DFT results

Within PBE0, MnSeO₃ (R-3) is found to have a bandgap calculated with the PBE0 hybrid functional of 4.91 eV.
LiBO₂ (Cc) was studied in PBE0, where its bandgap calculated with the PBE0 hybrid functional equals 10.91 eV. In experiments on LiBO2 (P21/c), the optical gap is 7.56 eV (vacuum-UV transmission cutoff).
K₂BaO₂ (P-3m1) was studied in PBE0, where its bandgap calculated with the PBE0 hybrid functional equals 4.48 eV.
KTlI₂ (I4₁/amd) was studied in PBE0, where its bandgap calculated with the PBE0 hybrid functional equals 4.22 eV.
Within PBE0, Mg₂HfTiO₆ (R3) is found to have a bandgap calculated with the PBE0 hybrid functional of 6.31 eV.
Within PBE0, LiCaCrF₆ (P-31c) is found to have a bandgap calculated with the PBE0 hybrid functional of 6.86 eV.
Li₂LuScO₄ (P2/c) was studied in PBE0, where its bandgap calculated with the PBE0 hybrid functional equals 6.78 eV.
Within PBE0, Rb₃Cd₂F₇ (I4/mmm) is found to have a bandgap calculated with the PBE0 hybrid functional of 6.37 eV.
CuMgGaO₄ (Imma) was studied in PBE0, where its bandgap calculated with the PBE0 hybrid functional equals 2.98 eV.
Cs₃NiO₂(O₂)₂ (P-1) was studied in PBE0, where its bandgap calculated with the PBE0 hybrid functional equals 2.84 eV.
Within PBE0, SiO₂ (Cmc2₁) is found to have a bandgap calculated with the PBE0 hybrid functional of 8.40 eV. When SiO2 (phase not stated) is measured, the band gap is 9.0 eV (indirect).
NaYS₂ (R-3m) was studied in PBE0, where its bandgap calculated with the PBE0 hybrid functional equals 3.97 eV. In the lab, NaYS2 (R-3m) shows a band gap of 4.01 eV (doped, band edge in photoluminescence excitation).
Within PBE0, CsEu2Br4Cl (I4/mcm) is found to have a bandgap calculated with the PBE0 hybrid functional of 4.04 eV.
Within PBE0, CsLi₂Ba₂MgF₉ (P6₃/mmc) is found to have a bandgap calculated with the PBE0 hybrid functional of 9.61 eV.
Within PBE0, CaAcF₅ (P4/mmm) is found to have a bandgap calculated with the PBE0 hybrid functional of 9.65 eV.
Within PBE0, CoMn₂F₆ (P-31m) is found to have a bandgap calculated with the PBE0 hybrid functional of 5.16 eV.
Cs3RbSn4 (Cc) was studied in PBE0, where its bandgap calculated with the PBE0 hybrid functional equals 2.02 eV.
Within PBE0, NiRhF7 (P-1) is found to have a bandgap calculated with the PBE0 hybrid functional of 1.71 eV.
CoFeO(AsO4) (C2/c) was studied in PBE0, where its bandgap calculated with the PBE0 hybrid functional equals 3.68 eV.
Within PBE0, AcHCl2 (P63/mmc) is found to have a bandgap calculated with the PBE0 hybrid functional of 6.57 eV.
MnHf(BO3)2 (R-3) was studied in PBE0, where its bandgap calculated with the PBE0 hybrid functional equals 6.24 eV.
Within PBE0, InMoF4 (I41md) is found to have a bandgap calculated with the PBE0 hybrid functional of 3.79 eV.
Rb₃AcF₆ (P2₁/c) was studied in PBE0, where its bandgap calculated with the PBE0 hybrid functional equals 8.41 eV.
witherite (BaCO3) (Pnma) was studied in PBE0, where its bandgap calculated with the PBE0 hybrid functional equals 7.05 eV.